Formula  Symmetry  System  Method  Result  observed
monoclinic AlGa7P3As5  Cm  -3% axial strain in the [001] direction  PBE  unit-cell edge length a 26.29 Å; lattice constant b 4.039 Å; lattice constant c 6.713 Å; ρ 4.589 g/cm^3; mean distance to the closest neighbouring atom 2.405 Å; minimum first-shell coordination distance d_min of As 2.428 Å  -
cubic Mn4Co3SrO12  Im-3  -  PBE+U  unit-cell edge length a 7.458 Å  -
orthorhombic Na2GeO3  Cmc21  -  r²SCAN  unit-cell edge length a 10.86 Å; lattice constant b 6.208 Å; lattice constant c 4.879 Å; ρ 3.365 g/cm^3; mean distance to the closest neighbouring atom 1.924 Å; minimum first-shell coordination distance d_min of Ge 1.725 Å  a = 10.845, b = 6.224, c = 4.918 Å (diffraction, on the paper's own axes), density 3.31 g/cm³ (orthorhombic)
PdNi2  P63/mmc  -  PBE  unit-cell edge length a 4.196 Å; lattice constant c 5.030 Å; ρ 9.691 g/cm^3; mean distance to the closest neighbouring atom 2.453 Å  -
tetragonal CdSn2P2  P4mm  external pressure of 10 GPa  PBEsol  unit-cell edge length a 4.742 Å; lattice constant c 5.171 Å; ρ 5.882 g/cm^3; mean distance to the closest neighbouring atom 2.516 Å; mean bond length between the Sn site and its 4 nearest neighbours 2.641 Å  -
Li2GeTeO6  R3  -1% biaxial strain in the (0001) plane  PBE  unit-cell edge length a 5.010 Å; lattice constant c 13.32 Å; ρ 5.334 g/cm^3; mean distance to the closest neighbouring atom 1.920 Å; minimum first-shell coordination distance d_min of Li 1.954 Å; largest Li–ligand distance in the first coordination shell 2.189 Å  unstrained Li2GeTeO6 (R3): a = 5.008, c = 14.342 Å (diffraction)
orthorhombic ZrHf3  Pmm2  biaxially strained by +1.2% in the (010) plane  PBEsol  unit-cell edge length a 3.207 Å; lattice constant b 4.980 Å; lattice constant c 5.548 Å; ρ 11.74 g/cm^3; mean distance to the closest neighbouring atom 3.100 Å; minimum first-shell coordination distance d_min of Hf 3.097 Å  -
CdZnW2O8  P2  -2% biaxial strain in the (001) plane  PBEsol  unit-cell edge length a 4.741 Å; lattice constant b 5.726 Å; lattice constant c 5.094 Å; ρ 8.089 g/cm^3; mean distance to the closest neighbouring atom 1.892 Å; minimum first-shell coordination distance d_min of O 1.796 Å  -
tetragonal Cd5S2SeTe2  I-4m2  +2.4% axial strain in the [001] direction  PBE  unit-cell edge length a 4.405 Å; lattice constant c 31.83 Å; ρ 5.165 g/cm^3; mean distance to the closest neighbouring atom 2.690 Å; minimum first-shell coordination distance d_min of Te 2.838 Å; largest Te–ligand distance in the first coordination shell 2.840 Å  -
orthorhombic TiHf3O8  C222  biaxially strained by -1% in the (001) plane  PBE  unit-cell edge length a 5.531 Å; lattice constant b 10.29 Å; lattice constant c 5.659 Å; ρ 7.333 g/cm^3; mean distance to the closest neighbouring atom 2.015 Å; minimum first-shell coordination distance d_min of Ti 1.972 Å  -
hexagonal ZrN  P63/mmc  -  LDA  unit-cell edge length a 3.133 Å; lattice constant c 5.388 Å; ρ 7.628 g/cm^3; mean distance to the closest neighbouring atom 2.256 Å  ZrN (Fm-3m): density 7.35 g/cm³ (theoretical full density)
trigonal C2Si  P3m1  biaxially strained by -3.6% in the (0001) plane  PBE  unit-cell edge length a 2.836 Å; lattice constant c 7.269 Å; ρ 3.419 g/cm^3; mean distance to the closest neighbouring atom 1.694 Å; minimum first-shell coordination distance d_min of Si 1.787 Å; largest Si–ligand distance in the first coordination shell 1.897 Å  -